Simulation summary

crystal  space group  theory  result  experimental value
IrSnY  Pnma  r2SCAN  energy of formation -0.9 eV/atom  -
Al2CO  R-3m  AFQMC on cohesion (with the RPA's size correction)  cohesive energy by AFQMC 5.80 eV per atom; share of the cohesive energy that comes from correlation 32.1 %  -
chalcopyrite AgGaS2  I-42d  G₀W₀@r²SCAN  least direct gap by G0W0 from r2SCAN 2.39 eV; excess of the least direct gap over the band gap by G0W0 from r2SCAN 0.00 eV  band gap 2.55 eV (chalcopyrite)
MgRhSb(100) slab  F-43m  PBEsol  work function 4.1 eV  -
ordered Mg0.5Zn0.5Te  P-4m2  HSE06  calculated least direct gap 2.55 eV  -
omega-Zr  P6/mmm  r2SCAN  bulk modulus 97 GPa  bulk modulus 104 GPa (ultrasonic interferometry at 6.9-10.9 GPa)
BPd2Y  P6_222  r2SCAN  volume 16 Å³/atom  -
Ca3Fe3(AsO4)4  P21/c  r²SCAN+U  energy of formation -2.1 eV/atom  -
B2 TiZn(221) slab  Pm-3m  r2SCAN  work function 3.9 eV  -
Ag2CdSiSeS3  Cm  HSE06  volume 23 Å³/atom  -
AgCl5V  C2/c  HSE06  energy of formation -1.1 eV/atom  -
Co3Ga2Ge  Cmmm  PBEsol+DMFT at 600 K with a fixed double counting  magnetic ions' share of the states at the poorer edge of the gap by DMFT, taken as 0 if there is no gap or a wide band sets it 0.00 %  -